Calculated properties

When SnO (space group Pmn2<sub>1</sub>, orthorhombic) (+6.75% shear strain between [100] and [001]) is calculated with mTASK, the calculated direct band gap is 3.201 eV. When unstrained SnO (P4/nmm) is measured, the smallest direct gap is 2.5 eV.
When Ca<sub>2</sub>TiSnPN<sub>3</sub> (space group Pm, monoclinic) is calculated with MACE-MPA-0 (machine-learned potential), the E<sub>f</sub> is -0.78 eV/atom.
When InAlSb2 (space group Cm) is calculated with PBEsol, the E<sub>f</sub> is 0.02 eV/atom.
We ran PBEsol on BeNa<sub>2</sub>GeO<sub>4</sub> (space group I-4, tetragonal) (on the lattice of BeAg2GeO4) and found that its bulk modulus K is 81 GPa.
When Ba<sub>5</sub>In (space group P4/mmm, tetragonal) (+1% uniaxial strain along [100]) is calculated with r²SCAN, the electronic density of states near the Fermi level (within about 0.2 eV) is 1.437 states/eV per atom, the strain energy E<sub>s</sub> is 0.253 meV per atom and the axial stress under uniaxial loading (tensile positive) is 0.195 GPa.
We ran r²SCAN on TaNb<sub>10</sub> (space group C2/m, monoclinic) (at 15 GPa) and found that its distance from Nb to its farthest first-shell neighbor is 2.805 Å and its volume strain ε<sub>V</sub> is -7.133 %.
When CrFe<sub>3</sub>Te<sub>4</sub> (space group P-43m, cubic) (-2% biaxial strain in the (001) plane) is calculated with r²SCAN, the electronic density of states near the Fermi level (within about 0.2 eV) is 0.958 states/eV per atom, the spin polarization near E<sub>F</sub> is -3.34 % and the max. atomic spin moment m<sub>s</sub> is 2.821 μ_B.
We ran r²SCAN on MgLaYO<sub>4</sub> (space group Aem2, orthorhombic) (on the lattice of MgLaScO4) and found that its average distance from each atom to its closest neighbor is 2.074 Å and its average distance from the Y site to its 4 nearest neighbors is 2.287 Å.
We ran r²SCAN+D3(BJ) on ZrNbSnS<sub>6</sub> (space group P-31c, trigonal) and found that its cell volume per atom is 22.2 Å3/atom.
We ran PBEsol+D3(BJ) on ordered In<sub>0.25</sub>Ga<sub>0.75</sub>P (space group P3m1, trigonal) and found that its E<sub>f</sub> is -0.27 eV/atom.
We ran HSEsol on Ta<sub>5</sub>WMo<sub>6</sub> (space group Immm, orthorhombic) and found that its electronic density of states near the Fermi level (within about 0.4 eV) is 0.495 states/eV per atom.
We ran r²SCAN on Co<sub>2</sub>InAg<sub>3</sub>Au<sub>4</sub> (space group Amm2, orthorhombic) (remark: not the ground state) and found that its cell volume per atom is 16.7 Å3/atom.
We ran PBEsol on CrSi (space group P2<sub>1</sub>/c, monoclinic) (-3% uniaxial strain along [100]) and found that its cell volume per atom is 11.5 Å3/atom. Measurements on unstrained CrSi (P213) find a volume of 12.33 Å³/atom (diffraction).
When MgCdZnTe<sub>3</sub> (space group P6<sub>3</sub>mc, hexagonal) is calculated with BLYP, the calculated direct band gap is 0.853 eV.
When MgAu<sub>2</sub>SiSe<sub>4</sub> (space group I-42m, tetragonal) is calculated with PBEsol, the cell volume per atom is 24.5 Å3/atom.
When Ga<sub>5</sub>Al<sub>2</sub>As<sub>5</sub>Sb<sub>2</sub> (space group R3m, rhombohedral) (+1.5% uniaxial strain along [0001]) is calculated with SG4, the strain energy E<sub>s</sub> is 1.845 meV per atom and the axial stress under uniaxial loading (tensile positive) is 1.701 GPa.